Benchmark for Cu(NH3)2CO3 (P21/c)

Volume: expt.: 8.48 Å³/atom (diffraction) | calculated: r²SCAN+rVV10 8.09 Å³/atom; r²SCAN+U+rVV10 8.1 Å³/atom